First-principles data

AlSbO₃ in R3̄, no. 148 | r²SCAN | calculated electronic band gap: 3.42 eV
Be₂MgTe₃ in Cmc2₁, no. 36 | diffusion Monte Carlo on cohesion (with LDA's fixed nodes, against r2SCAN) | ΔE_coh (DMC − DFT): -0.04 eV atom⁻¹
alpha-Sn2P2O7 in P21/c | r2SCANh | formation energy from the elements: -2.06 eV atom⁻¹
FeTaB(202̄1) surface in P6̄2m, no. 189 | r²SCAN | surface formation energy: 3.39 J m-2
CuGeAsSe in R3m, no. 160 | r²SCAN | volume per atom: 21.7 Å3/atom
MgCa₂O₃ in P3̄m1, no. 164 | HSE | calculated E_g^dir: 6.01 eV
VMg₂N₃ in Cmc2₁, no. 36 | GGA-PBEsol | volume per atom: 11.9 Å3/atom
MoHfO₄ in Cmmm, no. 65 | r2SCAN0 | calculated E_g^dir: 2.55 eV | density: 7.87 g cm⁻³ | energy relative to the most stable decomposition products: 55 meV/atom
orthoferrite TbFeO₃ | r²SCAN | B_0: 195 GPa; vs observed: bulk modulus = 181 GPa (orthorhombic perovskite, powder, synchrotron XRD in diamond anvil cell)
SrLiCl₃ in R3c, no. 161 | r²SCAN | calculated electronic band gap: 6.09 eV
strontium orthostannate(110) surface in P4₂/ncm, no. 138 | r²SCAN | surface formation energy: 1.09 J m-2
indium oxyhydroxide in Pmn2₁, no. 31 | HSE | calculated electronic band gap: 3.61 eV; vs observed: optical gap = 3.7 eV (at an unstated temperature, by diffuse reflectance, on a powder)